Calculated properties

Task: estimate the GLLB-SC result for geikielite (magnesium titanate) (based on the r2SCAN crystal structure).
Answer: computed energy band gap 6.02 eV
In experiments on MgTiO3 (R-3), the band gap is 3.7 eV (298 K).

Q: What does r2SCAN+rVV10 give for PbAlO(BO₃) (Pnma)?
A: The bulk modulus B is 93 GPa.

Q: What does revPBE+D3 give for LiH (lithium hydride) (Fm3̄m)?
A: The average volume per atom is 6.8 A^3/atom.
In experiments on LiH (Fm-3m), the volume is 8.16 Å³/atom (diffraction).

Task: estimate the evGW0 result for cubic zirconium tungstate (P2₁3) (based on the r2SCAN crystal structure).
Answer: computed E_g^dir 6.44 eV
Experimentally, it has a band gap of 4.0 eV (powder).

Task: estimate the OFR2 result for γ-copper iodide.
Answer: v_L 3.39 km s⁻¹, v_T 1.63 km s⁻¹ and Debye temperature 181 K
Experimentally, it has a longitudinal speed of sound of 2.797 km/s (zincblende, single crystal, 300 K, Hill average of single-crystal constants, ultrasonic pulse) and a Debye temperature of 181 K (zincblende).

Q: What does G0W0 and the Bethe-Salpeter equation, for the lowest exciton, which may be dark or indirect give for Pb₄(BO₃)₂(SO₄) (P2₁/c) (based on the r2SCAN crystal structure) (remark: estimated for the indirect exciton, with the direct one at 4.64 eV)?
A: The computed optical energy gap is 4.51 eV.
In experiments on it, the band gap is 4.03 eV (monoclinic).

Task: estimate the r2SCAN0 result for Rb2Cu2TiS4 (P42/mcm).
Answer: computed E_g^dir 3.97 eV

Task: estimate the BLYP result for Cr2O3 (R-3c).
Answer: average volume per atom 10.1 A^3/atom
In the lab, Cr2O3 (R-3c) shows a volume of 9.65 Å³/atom (diffraction).

Q: What does r2SCAN give for kagome Fe3Sn2 (R-3m)?
A: The v_L is 4.11 km s⁻¹, the v_T is 2.30 km s⁻¹ and the Debye temperature is 293 K.

Q: What does vdW-DF2 give for Cs3Bi2I6Cl3 (P-3m1)?
A: The lattice parameter along the a axis is 8.514 Å and the length of lattice vector c is 10.309 Å.
As measured, it has a = 8.244, c = 10.034 Å (trigonal layered <111> halide perovskite, 300 K, synchrotron powder XRD refinement).

Task: estimate the HSE06+D3 result for manganese aluminate spinel (remark: D3 may have made this false).
Answer: lattice parameter along the a axis 8.128 Å
Experiment gives it a = 8.277 Å (spinel).

Task: estimate the r2SCAN-L result for Zr₅Ge₃ (P6₃/mcm).
Answer: lattice parameter along the a axis 8.085 Å and length of lattice vector c 5.619 Å
In the lab, it shows a = 7.993, c = 5.597 Å (Mn5Si3 type).

Q: What does PBEsol-1/2 give for chalcopyrite copper gallium sulfide (I4̄2d) (based on the r2SCAN crystal structure)?
A: The computed energy band gap is 1.97 eV.
Measurements on CuGaS2 (I-42d) find a band gap of 2.43 eV (chalcopyrite, 300 K).

Task: estimate the revPBE result for alpha-Mg3Bi2 (P-3m1).
Answer: formation energy per atom -0.22 eV/atom
In the lab, Mg3Bi2 (P-3m1) shows a formation enthalpy of -30.3 kcal/mol (298 K).

Task: estimate the revPBE+D3 result for rock-salt AgBr (Fm-3m).
Answer: high-frequency dielectric constant 6.02
Measurements on AgBr (Fm-3m) find an electronic permittivity of 4.6 (from n squared).

Q: What does PBEsol give for AgBiP₂Se₆ (R3̄)?
A: The average volume per atom is 25.2 A^3/atom.
Measurements on it find a volume of 25.30 Å³/atom (293 K, diffraction).

Task: estimate the PBE result for L21 Cu₂NiSn.
Answer: lattice parameter along the a axis 6.079 Å
Experimentally, it has a = 5.92 Å (Cu2AlMn type (L21)).

Q: What does RPBE give for SiB₆ (silicon hexaboride) (Pm3̄m)?
A: The formation energy per atom is 0.45 eV/atom.
When SiB6 (phase not stated) is measured, the formation enthalpy is -117 kJ/mol.

Q: What does revPBE+D3 give for KZn4(BO3)3 (P2/c)?
A: The computed energy band gap is 2.94 eV.

Q: What does LDA give for PrPt (Pnma)?
A: The average volume per atom is 23.2 A^3/atom.

Task: estimate the RPA result for orthorhombic barium carbonate (Pnma) (based on the r2SCAN crystal structure).
Answer: cohesive energy E_coh 5.70 eV/atom

Q: What does r2SCAN+D3 give for α-cesium chloride?
A: The lattice parameter along the a axis is 4.107 Å.
In experiments on it, a = 4.123 Å (CsCl type, 298 K).

Q: What does PET-OMATPES (a learned potential that was trained on r2SCAN), at its own relaxed structure and not DFT's give for hexagonal Laves phase YOs₂?
A: The formation energy per atom is -0.37 eV/atom.
When YOs2 (P63/mmc) is measured, the formation enthalpy is -74.4 kJ/mol (powder, direct synthesis calorimetry at 1473 K).

Q: What does G0W0 from r2SCAN, plus r2SCAN's shift by spin-orbit coupling give for paratellurite (tellurium dioxide) (based on the r2SCAN crystal structure)?
A: The computed E_g^dir is 4.57 eV.
As measured, it has a smallest direct gap of 3.79 eV (alpha-TeO2 (paratellurite), powder, diffuse reflectance spectroscopy).

Q: What does vdW-DF2 give for filled skutterudite CeFe₄P₁₂?
A: The formation energy per atom is -0.42 eV/atom.

Task: estimate the HSE06+D3 result for BaV₂O₆·H₂O (P2₁2₁2₁).
Answer: computed energy band gap 4.88 eV

Q: What does HSEsol give for BaHgSe₂ (Pmc2₁)?
A: The computed energy band gap is 1.55 eV.
When it is measured, the band gap is 1.56 eV (optical diffuse reflectance spectroscopy).

Q: What does RPBE give for fcc platinum?
A: The bulk modulus B is 230 GPa.
Measurements on Pt (Fm-3m) find a bulk modulus of 278.3 GPa (fcc).

Q: What does r2SCAN with its own U and V give for BaMnO₃ (barium manganite) (P6₃mc) (DFT+U geometry obtained with the r2SCAN functional)?
A: The local spin moment on Mn is 2.78 Bohr magnetons.
When BaMnO3 (hexagonal, P63/mmc) is measured, the ordered moment is 3 μB (for Mn, 1.8 K).

Task: estimate the r2SCAN+D3 result for TiOCl (titanium(III) oxychloride) (Pmmn).
Answer: computed energy band gap 0.34 eV
In the lab, TiOCl (Pmmn) shows a band gap of 2.0 eV (orthorhombic FeOCl type, optical spectroscopy).

Task: estimate the PBEsol result for KYbSiS4 (P21).
Answer: formation energy per atom -1.29 eV/atom

Task: estimate the B3LYP result for CeCu2Si2 (I4/mmm).
Answer: local spin moment on Ce 0.98 Bohr magnetons
Experiment gives it an ordered moment of 0.1 μB (for Ce, roughly, at a low temperature, by neutron diffraction, in crystals that order, where others only superconduct).